Computed values

Crystal & Space group & System & experiment & Functional & Remark & Result \\
\hline
CrRu₅Si₄(101) slab & P4/mmm & 8.5 Å thick layer & - & MS0 & not the ground state; doubtful & N(E) within ~0.2 eV of E_F 0.486 states/eV per atom; spin polarisation near the Fermi level 13.72 %; maximum site-projected spin moment 2.953 μB \\
In2Ga2PSb3 & Amm2 & - & - & PBEsol & - & bulk modulus 51 GPa \\
Sc4Ir7Ge6 & Im-3m & - & - & PBEsol & - & N(E) within ~0.4 eV of E_F 0.402 states/eV per atom \\
Cd7ZnSeTe7 & Cm & S substituting for Te (site 3 of 7), 1 in 21 & - & HISS & - & theoretical largest gap near E_F 1.595 eV; theoretical gap between the highest occupied and lowest unoccupied levels 1.595 eV \\
Ti3V2C5 & - & (010) film, about 8 Å thick, with Zr for the outermost Ti & - & PBEsol & - & E_vac − E_F 3.59 eV \\
Ca₂O₄V & Pbam & - & - & HSE06 & - & net magnetic moment μ 0.14 μ_B/atom \\
Al₃PtRu₄Ti₂ & Cm & substitutional Ga on the Al site (GaAl) (next to 3 Al, 8 Ru and 3 Ti), site fraction 1/9 & - & rev-vdW-DF2 & - & N(E) within ~0.4 eV of E_F 0.367 states/eV per atom \\
CuIrO₅Sr(110) slab & C2/c & 10.1 Å thick layer & - & r2SCAN & - & surface energy per unit area 0.52 J/m2 \\
CdS₂Zn(010) slab & Cm & 3.9 Å thick layer & - & HISS & doubtful: it includes the strain energy of another functional's geometry & surface energy per unit area 0.37 J/m2 \\
epsilon-Fe₃Ge & - & substitutional Ni on the Ge site (NiGe), site fraction 1/6 & - & PBEsol & - & a-axis length 5.048 Å; lattice constant c 4.104 Å; doped-site bond distance d_avg, averaged over the 12 nearest neighbours 2.512 Å; ΔV/V (per-atom volumes) -1.265 % \\
CdMg₂N₂(110) slab & I4/mmm & 6.6 Å thick layer & - & HSE03 & doubtful: this k-mesh is coarse for a metal & electron affinity χ 3.42 eV \\
MnRe₃Si₄Sr₄ & I-42m & - & - & PBEsol & not the ground state & bulk modulus 33 GPa \\
C₅Y₄ & Pbam & substitutional Ge on the C site (GeC) (site 3 of 3), site fraction 1/20 & - & SOGGA & doubtful: it includes the strain energy of another functional's geometry & substitutional energy 1.89 eV \\
chalcopyrite-type Sb₂SnZn & - & substitutional In on the Sn site (InSn), site fraction 1/8 & - & r2SCAN & - & a-axis length 6.294 Å; lattice constant c 12.71 Å; doped-site bond distance d_avg, averaged over the 4 nearest neighbours 2.819 Å; ΔV/V (per-atom volumes) -0.334 % \\
C₈Nb₂Sc₂TiZr₃ & C2/m & - & - & HSE12s+SOC & doubtful: it includes the strain energy of another functional's geometry & ΔE_mix vs. Imma ScZr₂NbC₄ and Imma ScTi₂NbC₄ 18.57 meV per atom \\
AlFe₄Hf₄In₃Ir₂Rh₂ & Fmm2 & - & - & r2SCAN & - & ρ 12.72 g/cm3; average nearest-neighbor distance 2.675 Å; a-axis length 8.876 Å; lattice parameter b 8.894 Å; lattice constant c 12.56 Å; Al–neighbour distance averaged over the 8 closest atoms 2.646 Å \\
La₂S₃ & C2/m & neutral S-site vacancy (VS) (site 2 of 2), supercell of 30 atoms & - & r2SCAN & - & mean radial shift ⟨Δr⟩ of the defect's first neighbours (negative if inward) 0.067 Å; maximum host-atom displacement 0.228 Å \\
Si₃Y & I4/mmm & substitutional Cd on the Y site (CdY) (site 2 of 2), site fraction 1/8 & - & PBEsol & doubtful & N(E) within ~0.4 eV of E_F 0.382 states/eV per atom \\
HfPd2In & P4/mmm & Al substituting for In, under +1.6% of biaxial strain in the (001) plane (on the ordered crystal's own axes), 1 in 8 & - & PBEsol & - & N(E) within ~0.4 eV of E_F 0.525 states/eV per atom \\
ThCoSb & F-43m & neutral Sb vacancy, 48-atom cell & - & PBEsol & doubtful: the moment doesn't fit the electron count, so bands are partly filled on this k-mesh & net spin magnetic moment per cell 0.667 μB; maximum site-projected spin moment 0.022 μB \\
Ca₂GeS₄(010) slab & Fddd & 12.1 Å thick layer & - & LDA & doubtful: it includes the strain energy of another functional's geometry & surface energy per unit area 0.70 J/m2 \\
antifluorite GeMg₂(111) slab & Fm-3m & 14.7 Å thick layer & bulk GeMg2 (cubic, Fm-3m): band gap = 0.55 eV & PBEsol & - & theoretical bandgap 0.37 eV \\
Cu₂O₄Sc & I4₁/a & neutral Sc-site vacancy (VSc), supercell of 28 atoms & - & HSE06 & - & N(E) within ~0.4 eV of E_F 0.083 states/eV per atom; spin polarisation near the Fermi level 84.85 %; net spin magnetic moment per cell 1 μB; maximum site-projected spin moment 0.344 μB \\
AlGe₄Hf₂ & P-4m2 & substitutional Nb on the Hf site (NbHf), site fraction 1/8 & - & SG4 & doubtful: it includes the strain energy of another functional's geometry & substitutional energy 0.48 eV \\
Ca₂GaSr & P4/mmm & - & - & r2SCAN & - & N(E) within ~0.2 eV of E_F 0.889 states/eV per atom; ⟨v_F⟩ 3.859 10⁵ m/s \\
wurtzite TeZn & - & substitutional Hg on the Zn site (HgZn), site fraction 1/18 & TeZn (P63mc): band gap = 2.3 eV (nanostructure, micro-photoluminescence of single nanowires at room temperature) & HSE06 & - & theoretical largest gap near E_F 2.062 eV; theoretical gap between the highest occupied and lowest unoccupied levels 2.062 eV \\
O₁₁SrTa₄ & P6₃22 & substitutional Hf on the Ta site (HfTa) (site 2 of 2), site fraction 1/8 & - & r2SCAN & - & substitutional energy 1.03 eV \\
AsCuGa₂Te₂(100) slab & I-4m2 & 10.4 Å thick layer & - & r2SCAN & - & average nearest-neighbor distance 2.498 Å; extent of the slab's atomic coordinates along the surface normal 8.894 Å; shortest interatomic distance 2.379 Å \\
Au₂CaSi₂ & - & (100)-oriented film, approximately 11 Å thick, with Ni on the outermost Au sites & - & r2SCAN & - & E_vac − E_F 4.03 eV \\
LaPtAs & P-6m2 & - & - & PBEsol & - & softest optical mode frequency at q = 0 (negative if unstable) -31.61 cm-1 \\
Co₈FeLuY₂ & R3m & - & - & N12 & doubtful: it includes the strain energy of another functional's geometry & E_f -0.15 eV atom⁻¹ \\
P₂ScZr & R-3m & neutral Sc-site vacancy (VSc), supercell of 52 atoms & - & HISS & - & N(E) within ~0.4 eV of E_F 0.246 states/eV per atom \\